Calculated properties

Calculations on CoAg5 (Cmmm) with r2SCAN (remark: not the ground state) yield a volume of 17 Å³ per atom. Calculations on TiTaRu2Al4 (P4mm) with optB86b-vdW yield a volume of 16 Å³ per atom. With r²SCAN+rVV10, we obtain for COSe (R3m) a volume of 22 Å³ per atom. With MACE-MPA-0 (machine-learned potential), we obtain for Y3Co3In (Cmcm) a volume of 20 Å³ per atom. With PBEsol, we obtain for GdPd2Si2 (I4/mmm) a volume of 17 Å³ per atom. With MACE-MPA-0 (machine-learned potential), we obtain for Zr2NbSi2 (P4/mbm) a volume of 18 Å³ per atom. Calculations on CaCoF5 (C2/m) with MACE-MPA-0 (machine-learned potential) yield a volume of 16 Å³ per atom. Calculations on CrIn2Se2S2 (Imma) (AFM, alternating (110) planes) with PBEsol yield a volume of 23 Å³ per atom. Calculations on Sn4C2AsSe (P-6m2) with r2SCAN yield a volume of 19 Å³ per atom. Calculations on CoAg4Cu3 (P3m1) with MACE-MPA-0 (machine-learned potential) yield a volume of 15 Å³ per atom. With PBEsol, we obtain for In6NSb5 (Pmm2) a volume of 31 Å³ per atom. Calculations on SrRu2Se6 (P-31m) with vdW-DF-cx yield a volume of 23 Å³ per atom. Calculations on AuSnSb (F-43m) with r2SCAN yield a volume of 26 Å³ per atom. Calculations on PtSn4 (Ccce) (uniaxial strain ε = +1% along [100]) with HSE06 yield a volume of 24 Å³ per atom. In experiments on unstrained PtSn4 (Ccce), the volume is 23.39 Å³/atom (diffraction). Calculations on Al2SeS (P-6m2) with r²SCAN+D3(BJ) yield a volume of 23 Å³ per atom. Calculations on ZnSe (P63mc) (-1.6% uniaxial strain along [11-20]) with PBEsol yield a volume of 22 Å³ per atom. When unstrained ZnSe (F-43m) is measured, the volume is 22.76 Å³/atom (diffraction). Calculations on Ta4VMn5 (P4/mmm) (ε_biax = -1% in the (001) plane) with PBEsol yield a volume of 13 Å³ per atom. Calculations on In5AlN3Sb3 (P3m1) with PET-OMAD-S (machine-learned potential) yield a volume of 22 Å³ per atom. Calculations on BiInF6 (R-3) with r2SCAN yield a volume of 16 Å³ per atom. With PBEsol, we obtain for Sr2Pd2Al (Fdd2) (+2% biaxial strain in the (001) plane) a volume of 25 Å³ per atom. Experimentally, unstrained Sr2Pd2Al (Fdd2) has a volume of 24.52 Å³/atom (293 K, diffraction). With r2SCAN, we obtain for Ag2CdSiS4 (Pmn21) a volume of 22 Å³ per atom. With PBEsol, we obtain for HgCoC4N4Se4 (I-4) (ε_biax = -0.8% in the (001) plane) (remark: doubtful: it relaxed to a cell whose proportions differ from the given one's by over 8%) a volume of 21 Å³ per atom. In experiments on unstrained HgCoC4N4Se4 (I-4), the volume is 21.00 Å³/atom (213 K, diffraction). Calculations on W2IrRh3Al2 (Cmmm) with r2SCAN yield a volume of 14 Å³ per atom. Calculations on NiCuAl (Imma) (at 4.5 GPa) with PBEsol yield a volume of 12 Å³ per atom. Calculations on Al2Bi2Se5 (P-3m1) with rev-vdW-DF2 yield a volume of 24 Å³ per atom. Calculations on NbWMo2Rh2 (Imm2) with HSE06 yield a volume of 15 Å³ per atom. Calculations on WAs (Cmcm) with r2SCAN yield a volume of 16 Å³ per atom. With HSE06, we obtain for RhPt3 (Pm-3m) a volume of 15 Å³ per atom. With HSE06, we obtain for ScAl3BN5 (R3m) a volume of 10 Å³ per atom. With GAM, we obtain for Sn4FeAl2O (P-3m1) (remark: doubtful) a volume of 19 Å³ per atom. With PBEsol, we obtain for AlPd6Te (P4/mmm) a volume of 15 Å³ per atom. With r2SCAN, we obtain for BaCaSeTe (R3m) a volume of 35 Å³ per atom.